Q: What does DFT-r2SCAN give for the barium iron nitride Ba2FeN3 [#64]?
A: The bulk modulus B0 is 81 GPa.

Task: estimate the DFT-r2SCAN result for the Gd-Pt-Zn compound Gd2Pt2Zn [#65].
Answer: bulk modulus B0 82 GPa

Q: What does DFT-r2SCAN give for the hafnium tantalum boride Hf2TaB6 [#194]?
A: The bulk modulus B0 is 276 GPa.

Q: What does DFT-r2SCAN give for Sc3Be3Ge2Si [#187]?
A: The bulk modulus B0 is 102 GPa.

Task: estimate the DFT-r2SCAN result for the sodium titanium oxide NaTi2O2 [#166].
Answer: bulk modulus B0 138 GPa

Q: What does DFT-r2SCAN give for WTc4N3 [P-6m2]?
A: The bulk modulus B0 is 362 GPa.

Q: What does DFT-PBE give for the magnesium vanadium boride Mg2VB6 [#166]?
A: The bulk modulus B0 is 170 GPa.

Q: What does DFT-r2SCAN give for YHg [Pm-3m]?
A: The bulk modulus B0 is 73 GPa.

Task: estimate the r2SCAN+U result for the cesium manganese fluoride CsMnF4 [#85].
Answer: bulk modulus B0 41 GPa
Experimentally, it has a bulk modulus of 25 GPa (powder, 295 K, energy-dispersive X-ray diffraction under pressure).

Task: estimate the r2SCAN+rVV10 result for Cs2ThF6 [Fm-3m].
Answer: bulk modulus B0 14 GPa

Task: estimate the r2SCAN+rVV10 result for Tl4BaTe3 [R-3m].
Answer: bulk modulus B0 25 GPa

Q: What does DFT-r2SCAN give for Ca3Si2B12 [#65]?
A: The bulk modulus B0 is 134 GPa.